Calculated properties

Crystal, Space group, observed, Functional, Remark, Result
ordered In0.125Ga0.375Al0.5P0.75As0.25, "Cm, #8", -, PET-OMAD-S (machine-learned potential), -, G_VRH 38.43 GPa; Young's modulus E in the Hill approximation 98.50 GPa; highest zone-center phonon frequency of the computed cell 422.0 1/cm; mixing energy relative to Ga2Al2P3As and In2Al2P3As in the Amm2 structure 7.254 meV/atom; Voigt-Reuss-Hill Poisson ratio ν_VRH 0.281; empirical Vickers hardness estimate 5.803 GPa
Hg3Cd3S3Te2Se, "P31m, #157", -, RPBE, doubtful, G_VRH 11.99 GPa; Young's modulus E in the Hill approximation 32.73 GPa; Voigt-Reuss-Hill Poisson ratio ν_VRH 0.365; polycrystalline longitudinal sound velocity 3.071 km/s; transverse elastic wave velocity in the polycrystal 1.418 km/s; θ_D^el 150.2 K
Sn5Si7, "Cm, #8", -, SevenNet-l3i5 (machine-learned potential), -, G_VRH 26.99 GPa; Young's modulus E in the Hill approximation 69.73 GPa; Voigt-Reuss-Hill Poisson ratio ν_VRH 0.291; empirical Vickers hardness estimate 4.076 GPa
ScLuY2O6, "R3, #146", -, MACE-MPA-0 (machine-learned potential), -, G_VRH 70.26 GPa; Young's modulus E in the Hill approximation 181.7 GPa; highest zone-center phonon frequency of the computed cell 593.3 1/cm; mixing energy relative to YLuO3 and YScO3 in the R3c structure 5.298 meV/atom; Voigt-Reuss-Hill Poisson ratio ν_VRH 0.293; polycrystalline longitudinal sound velocity 6.338 km/s
InGaS3, R32, -, DFT (PBE), -, G_VRH 25.55 GPa; Young's modulus E in the Hill approximation 69.20 GPa; c11 126.6 GPa; c12 72.61 GPa; c13 48.36 GPa
fcc Y, "Fm-3m, #225", "Y (P63/mmc): Poisson's ratio = 0.244 (single crystal, Hill average of measured single-crystal constants); Y (hcp, P63/mmc): shear modulus = 25.8 GPa, Young's modulus = 63.5 GPa (298 K)", PET-MAD-S 1.6 (machine-learned potential), -, G_VRH 17.52 GPa; Young's modulus E in the Hill approximation 45.10 GPa; c11 50.49 GPa; c12 27.79 GPa; c44 23.43 GPa; Voigt-Reuss-Hill Poisson ratio ν_VRH 0.287
CuPt-ordered InGaSb2, R3m, -, SevenNet-l3i5 (machine-learned potential), -, G_VRH 14.52 GPa; Young's modulus E in the Hill approximation 37.85 GPa; c11 55.77 GPa; c12 23.72 GPa; c13 19.62 GPa; c33 51.98 GPa
L12 PtPd3, -, -, EAM (force field), -, G_VRH 60.22 GPa; Young's modulus E in the Hill approximation 166.7 GPa; alloy formation energy referenced to the Fm-3m phases of platinum and palladium 21.33 meV/atom; Voigt-Reuss-Hill Poisson ratio ν_VRH 0.384; polycrystalline longitudinal sound velocity 4.685 km/s; transverse elastic wave velocity in the polycrystal 2.031 km/s
LuLa3N4, "Pm-3m, #221", -, DFT-LDA, doubtful, G_VRH 78.04 GPa; Young's modulus E in the Hill approximation 199.6 GPa; Voigt-Reuss-Hill Poisson ratio ν_VRH 0.279; polycrystalline longitudinal sound velocity 5.606 km/s; transverse elastic wave velocity in the polycrystal 3.104 km/s; θ_D^el 403.6 K
Zr2TiS3Se3, R3, -, PET-OMAD-S+D3(BJ) (machine-learned potential), -, G_VRH 32.32 GPa; Young's modulus E in the Hill approximation 79.01 GPa; c11 118.8 GPa; c12 27.74 GPa; c13 19.63 GPa; c33 70.44 GPa
Si2SnC, "P31m, #157", -, PET-MAD-S 1.6 (machine-learned potential), -, G_VRH 69.45 GPa; Young's modulus E in the Hill approximation 172.6 GPa; c11 207.4 GPa; c12 64.00 GPa; c13 56.58 GPa; c33 236.1 GPa
ordered PbS0.25Se0.25Te0.5, "C2/m, #12", -, DFT (PBEsol), -, G_VRH 28.60 GPa; Young's modulus E in the Hill approximation 72.12 GPa; Voigt-Reuss-Hill Poisson ratio ν_VRH 0.261; polycrystalline longitudinal sound velocity 3.273 km/s; transverse elastic wave velocity in the polycrystal 1.862 km/s
ordered Na0.75Li1.25Se, "P-43m, #215", -, MACE-MPA-0 (machine-learned potential), -, G_VRH 14.50 GPa; Young's modulus E in the Hill approximation 37.23 GPa; highest zone-center phonon frequency of the computed cell 324.8 1/cm; Voigt-Reuss-Hill Poisson ratio ν_VRH 0.284; polycrystalline longitudinal sound velocity 4.242 km/s; transverse elastic wave velocity in the polycrystal 2.330 km/s
ordered CdTe0.75Se0.25, "P-43m, #215", -, Stillinger-Weber (force field), -, G_VRH 22.01 GPa; Young's modulus E in the Hill approximation 56.79 GPa; mixing energy relative to CdTe and CdSe in the F-43m structure 10.13 meV/atom; Voigt-Reuss-Hill Poisson ratio ν_VRH 0.290; polycrystalline longitudinal sound velocity 3.566 km/s; transverse elastic wave velocity in the polycrystal 1.939 km/s
In2Ga4As3N3, Cm, -, PET-OMat-S (machine-learned potential), -, G_VRH 41.32 GPa; Young's modulus E in the Hill approximation 106.2 GPa; highest zone-center phonon frequency of the computed cell 542.9 1/cm; mixing energy relative to InGa2N3 and InGa2As3 in the Cmc21 structure 184.8 meV/atom; Voigt-Reuss-Hill Poisson ratio ν_VRH 0.285; empirical Vickers hardness estimate 6.239 GPa
Al2TiRu3, "P-3m1, #164", -, PET-OMat-S (machine-learned potential), -, G_VRH 91.24 GPa; Young's modulus E in the Hill approximation 237.3 GPa; highest zone-center phonon frequency of the computed cell 316.9 1/cm; mixing energy relative to RuAl and RuTi in the Pm-3m structure -47.61 meV/atom; Voigt-Reuss-Hill Poisson ratio ν_VRH 0.301; polycrystalline longitudinal sound velocity 6.310 km/s
PtSn2S4Se2, "P3m1, #156", -, PET-OMat-S+D3(BJ) (machine-learned potential), -, G_VRH 25.59 GPa; Young's modulus E in the Hill approximation 64.58 GPa; c11 136.6 GPa; c12 44.36 GPa; c13 23.14 GPa; c33 38.33 GPa
SnHfCl8, "P2, #3", -, SevenNet-0+D3(BJ) (machine-learned potential), -, G_VRH 8.05 GPa; Young's modulus E in the Hill approximation 20.00 GPa; highest zone-center phonon frequency of the computed cell 357.0 1/cm; mixing energy relative to HfCl4 and SnCl4 in the P2/c structure -3.946 meV/atom
Ba6N2BiAs, "Fm-3m, #225", -, PET-MAD-S 1.6+D3(BJ) (machine-learned potential), -, G_VRH 28.08 GPa; Young's modulus E in the Hill approximation 69.51 GPa; highest zone-center phonon frequency of the computed cell 353.4 1/cm; Voigt-Reuss-Hill Poisson ratio ν_VRH 0.238; polycrystalline longitudinal sound velocity 3.708 km/s; transverse elastic wave velocity in the polycrystal 2.175 km/s
ordered CsCl0.2Br0.8, "I4/m, #87", -, PET-OMAD-S (machine-learned potential), -, G_VRH 5.63 GPa; Young's modulus E in the Hill approximation 14.75 GPa; c11 26.17 GPa; c12 8.04 GPa; c13 4.57 GPa; c33 29.61 GPa
ordered Ga0.5Al0.5P0.5Sb0.5, "P3m1, #156", -, PET-OMat-S (machine-learned potential), -, G_VRH 28.98 GPa; Young's modulus E in the Hill approximation 74.42 GPa; c11 95.68 GPa; c12 40.05 GPa; c13 30.24 GPa; c33 126.1 GPa
Ag2NiPd, "Pmmm, #47", -, EAM (force field), -, G_VRH 41.38 GPa; Young's modulus E in the Hill approximation 113.2 GPa; Voigt-Reuss-Hill Poisson ratio ν_VRH 0.368; polycrystalline longitudinal sound velocity 4.350 km/s; transverse elastic wave velocity in the polycrystal 1.990 km/s; θ_D^el 270.0 K
TaYO4, "P21, #4", "TaYO4 (P2/c): Young's modulus = 182 GPa (film, nanoindentation)", SevenNet-0 (machine-learned potential), -, G_VRH 73.31 GPa; Young's modulus E in the Hill approximation 190.5 GPa; highest zone-center phonon frequency of the computed cell 763.8 1/cm
GeSi11, "P-4m2, #115", -, GFN1-xTB (tight binding), -, G_VRH 45.61 GPa; Young's modulus E in the Hill approximation 115.7 GPa; c11 151.0 GPa; c12 37.71 GPa
AlGa2PAs2, "P3m1, #156", -, PET-OMAD-S+D3(BJ) (machine-learned potential), -, G_VRH 38.65 GPa; Young's modulus E in the Hill approximation 99.05 GPa; c11 136.1 GPa; c12 49.72 GPa; c13 41.16 GPa; c33 143.4 GPa
Al12P9Sb2As, "Cm, #8", -, SevenNet-0 (machine-learned potential), -, G_VRH 31.44 GPa; Young's modulus E in the Hill approximation 83.17 GPa; highest zone-center phonon frequency of the computed cell 418.5 1/cm; mixing energy relative to Al4P3As and Al4P3Sb in the R3m structure -2.239 meV/atom; Voigt-Reuss-Hill Poisson ratio ν_VRH 0.323; empirical Vickers hardness estimate 4.748 GPa
Al4Sb2AsBi, "I-42m, #121", -, PET-OMAD-S (machine-learned potential), -, G_VRH 26.95 GPa; Young's modulus E in the Hill approximation 68.67 GPa; highest zone-center phonon frequency of the computed cell 340.8 1/cm; mixing energy relative to Al4Sb3Bi and Al4As3Bi in the P-4m2 structure 8.368 meV/atom; Voigt-Reuss-Hill Poisson ratio ν_VRH 0.274; polycrystalline longitudinal sound velocity 4.292 km/s
V2FeMnLi2O8, "C2/m, #12", -, MACE-MPA-0 (machine-learned potential), -, G_VRH 38.09 GPa; Young's modulus E in the Hill approximation 100.1 GPa; highest zone-center phonon frequency of the computed cell 839.0 1/cm; mixing energy relative to LiMnVO4 and LiFeVO4 in the Cmcm structure 0.746 meV/atom; Voigt-Reuss-Hill Poisson ratio ν_VRH 0.314; polycrystalline longitudinal sound velocity 6.310 km/s
TaAs, "I41md, #109", -, DFT (PBE), -, G_VRH 99.59 GPa; Young's modulus E in the Hill approximation 251.3 GPa; c11 299.6 GPa; c12 143.4 GPa; c13 114.2 GPa; c33 252.5 GPa
VCoSi, F-43m, -, SevenNet-l3i5 (machine-learned potential), -, G_VRH 41.05 GPa; Young's modulus E in the Hill approximation 116.0 GPa; c11 270.5 GPa; c12 197.6 GPa; c44 44.42 GPa
SnRbCsCl6, "F-43m, #216", -, SevenNet-0 (machine-learned potential), -, G_VRH 2.67 GPa; Young's modulus E in the Hill approximation 7.20 GPa; highest zone-center phonon frequency of the computed cell 274.5 1/cm; mixing energy relative to Cs2SnCl6 and Rb2SnCl6 in the Fm-3m structure 1.568 meV/atom; Voigt-Reuss-Hill Poisson ratio ν_VRH 0.346; polycrystalline longitudinal sound velocity 1.935 km/s
ordered Ba0.75Sr0.25FCl, "I4mm, #107", -, SevenNet-l3i5+D3(BJ) (machine-learned potential), -, G_VRH 17.97 GPa; Young's modulus E in the Hill approximation 47.43 GPa; highest zone-center phonon frequency of the computed cell 293.0 1/cm; mixing energy relative to BaFCl and SrFCl in the P4/nmm structure 8.242 meV/atom; Voigt-Reuss-Hill Poisson ratio ν_VRH 0.320; polycrystalline longitudinal sound velocity 3.931 km/s